Computed values

compound; symmetry; system; theory; remark; result; lab value
Li2BeSi; No. 216; -; r²SCAN; -; formation energy -0.19 eV per atom; -
Hf2Mo2C3N; No. 47; -; GGA-PBEsol; -; bulk modulus 281 GPa; -
CdZn4Te5; No. 156; -; GGA-PBEsol; -; elastic Debye temperature 205.6 K; -
Hf5W; No. 123; -; optB86b-vdW; -; formation energy 0.11 eV per atom; -
Sr2Au3Ge; No. 166; biaxially strained by +1.5% in the (0001) plane, cell otherwise fixed; HISS; -; lowest optical phonon at the zone centre (negative if imaginary) 22.61 cm⁻¹; -
B3N2P; Imm2; +1.2% biaxial strain in the (100) plane; GW (G0W0@HSE06); -; calculated smallest direct gap 1.841 eV; -
Na2S5 (disodium pentasulfide); No. 12; -; HSE; -; formation energy -0.41 eV per atom; Na2S5 (Pnma): formation enthalpy -410 kJ/mol (powder, 298.15 K, experimental value quoted from the National Bureau of Standards tables)
CsNaSeF6; No. 149; -1% biaxial strain parallel to (0001); DD-r2SCANH; -; calculated band gap 8.62 eV; -
BaSrTe2; No. 166; +3% [11-20] uniaxial strain, lateral dimensions fixed; MACE-MPA-0 (machine-learned potential); -; "energy relative to the unstrained cell 6.092 meV/atom; uniaxial stress, positive in tension 1.551 GPa"; -
ZrTiS2Se2; No. 156; -; rVV10; without LO-TO splitting; highest zone-center phonon 328 cm⁻¹; -
MoV5; Cmmm; -; GGA-PBEsol; -; "electron-phonon coupling constant λ 0.889; electrons' mean free path at 300 K 2.631 nm"; -
Si3C2; No. 8; biaxially strained by +1.6% in the (001) plane, cell otherwise fixed; PET-OMAD-S (machine-learned potential); -; "energy relative to the unstrained cell 6.245 meV/atom; mean in-plane stress, positive in tension 5.142 GPa"; -
InAlSe2; No. 62; -; HSE; -; calculated band gap 1.33 eV; -
InAl2B2As5; No. 44; -; HSE; -; volume 19.6 Å³ per atom; -
T′-phase lanthanum copper oxide; -; -2.25% biaxial strain parallel to (100); HISS; -; volume 13.9 Å³ per atom; unstrained La2CuO4 (Cmce): volume 13.58 Å³/atom (diffraction)
SrBaBr2; No. 166; with the lattice vectors of SrCaBr2; LDA (VWN); -; "density of states within about 0.2 eV of the Fermi level 0.720 states/eV per atom; mean Fermi velocity 3.607 10⁵ m/s"; -